* CdSr [Pm-3m, #221]: PBEsol+D3(BJ) density of states within about 0.2 eV of the Fermi energy 0.645 states/eV per atom, mean carrier speed at the Fermi energy 5.970 10⁵ m/s
* ScNaO₂ [I4₁/amd, #141], at 1.5 GPa: DFT (PBEsol) lowest optical phonon frequency at Γ (imaginary shown as negative) 127.1 cm^-1, mean electronic dielectric constant ε∞ 4.223, polarization-averaged long-wavelength refractive index 2.055, birefringence Δn (ne − no) 0.011
* ordered CuGa₀.₅Al₀.₅O₂ [P-3m1, #164]: revPBE calculated Eg 1.05 eV [observed: CuGa0.5Al0.5O2 (alloy, R-3m): band gap 2.84 eV (optical absorption)]
* PtCo₂Fe [Pmm2, #25]: MACE-MPA-0 (machine-learned potential) lowest optical phonon frequency at Γ (imaginary shown as negative) 82.96 cm^-1
* lead metaniobate (PbNb₂O₆) [R3, #146], +1% biaxial strain in the (0001) plane: DFT (PBEsol) mh* (harmonic average over directions) 2.486 m0
* ZrSnSe₄ [P-3m1, #164]: HSE06@PBE calculated lowest direct band-gap energy E_dir 1.661 eV
* matlockite (PbFCl) [P4/nmm, #129], +3% biaxial strain in the (001) plane, other dimensions held: GLLB-SC mh* (harmonic average over directions) 1.810 m0
* MoW₆N₇ [Cm, #8]: SevenNet-l3i5 (machine-learned potential) average volume per atom 10.4 Å^3/atom
* AlScP₂ [P3m1, #156], on the lattice of GaAlP2: DFT (PBEsol) average nearest-neighbor distance ⟨dNN⟩ 2.321 angstrom, avg. NN distance at the Sc site (4 neighbors) 2.422 angstrom
* tetragonal hafnia: GW (G0W0@PBE) calculated lowest direct band-gap energy E_dir 6.333 eV [observed: HfO2 (phase not stated): smallest direct gap 5.9 eV]
* GeSi2N4 [P21/m], at 5 GPa: GFN1-xTB (tight binding) electron effective mass 1.08 m0
* trichromium silicide (Cr₃Si) [Fm-3m, #225], +1% biaxial strain in the (110) plane: DFT (PBE) (remark: doubtful) net magnetization 0.48 μB/atom
* NbSnS4, sheet: DFT (PBE) average nearest-neighbor distance ⟨dNN⟩ 2.504 angstrom, thickness between the outermost atoms 2.886 angstrom, lattice constant a 3.556 angstrom, lattice parameter b 6.495 angstrom, avg. NN distance at the Nb site (6 neighbors) 2.492 angstrom
* δ-molybdenum mononitride [P6₃mc, #186]: DFT-LDA (remark: doubtful: it includes the strain energy of another functional's geometry) energy per atom referenced to the P63/mmc structure -7.17 meV per atom
* Sn₂CuAu [Pmma, #51]: PET-OMat-S (machine-learned potential) bulk modulus 72 GPa
* NbP [P-6m2]: DFT-LDA heat of formation -1.08 eV/atom
* ordered In₀.₇₅Al₀.₂₅P₀.₅As₀.₅ [Pmm2, #25]: LAK heat of formation -0.49 eV/atom
* IrVNbHfO₈ [Pmmm, #47]: DFT (r2SCAN) density of states within about 0.4 eV of the Fermi energy 0.318 states/eV per atom, near-EF spin polarization 50.59 %, largest local spin magnetic moment μ_spin 1.085 μ_B
* CuSn4As3 [P-6m2]: PET-OMAD-S (machine-learned potential) heat of formation 0.14 eV/atom
* gallium antimonide (GaSb) [P-6m2, #187]: DFT (PBE) density 6.570 g cm⁻³, average nearest-neighbor distance ⟨dNN⟩ 3.175 angstrom, lattice constant a 3.323 angstrom, c-axis lattice parameter 5.060 angstrom, avg. NN distance at the Ga site (12 neighbors) 3.249 angstrom [observed: GaSb (F-43m): density 5.6137 g/cm³ (single crystal, 298 K)]
* AlTlSb₂ [P-4m2, #115], +3% shear strain between [100] and [001]: DFT (PBEsol) E(ε) − E(0) 2.405 meV per atom, shearing stress (τ) 0.790 GPa
* Zn₃O₄ [Fd-3m, #227], -1.2% biaxial strain in the (111) plane: RPBE density of states within about 0.4 eV of the Fermi energy 0.861 states/eV per atom, E(ε) − E(0) 2.214 meV per atom, ⟨σ∥⟩ (tension positive) -2.769 GPa
* MnZnCl2Br2 [C2/m]: DFT-LDA average volume per atom 21.5 Å^3/atom
* Sn₂Co₃Mn₃ [P4mm, #99]: DFT (PBE) (remark: not the ground state) average volume per atom 14.1 Å^3/atom